Simulation summary

In the lab, HfSiO4 (I41/amd) shows a highest zone-centre phonon of 1018 cm⁻¹ (Raman spectroscopy). When monoclinic HfSiO<sub>4</sub> [#11] is calculated with r²SCAN (remark: without LO-TO splitting), the top zone-centre optical mode is 1034 1/cm.
When trigonal ordered AlP<sub>0.5</sub>As<sub>0.5</sub> [#156] (uniaxial strain ε = +1.5% along [0001]) is calculated with PBEsol on HSE06 bands + spin-orbit coupling, the one-third of the trace of the electron mobility tensor at 300 K is 331.2 cm²/(V s), the electron mobility parallel to the applied stress at 300 K is 441.6 cm²/(V s), the electron mobility μ<sub>e</sub> at 300 K averaged over directions normal to the stress axis is 276.1 cm²/(V s), the isotropically averaged hole mobility (T = 300 K) is 264.7 cm²/(V s), the hole mobility along the stress direction at 300 K is 88.41 cm²/(V s) and the average μ<sub>h</sub> normal to the stress axis at 300 K is 352.8 cm²/(V s).
When PbSnSSe [P2/m] (-0.5% uniaxial strain along [100]) is calculated with GAM, the E<sub>strained</sub> − E<sub>unstrained</sub> is 0.153 meV atom⁻¹ and the σ (uniaxial, tension positive) is -0.292 GPa.
When tetragonal silver manganese lead telluride Ag<sub>2</sub>MnPbTe<sub>4</sub> [#121] (in the unit cell of Ag<sub>2</sub>HgPbTe<sub>4</sub>) is calculated with GGA-PBEsol, the minimum optical phonon frequency ω<sub>min</sub> at the Γ point (imaginary modes negative) is 35.61 1/cm.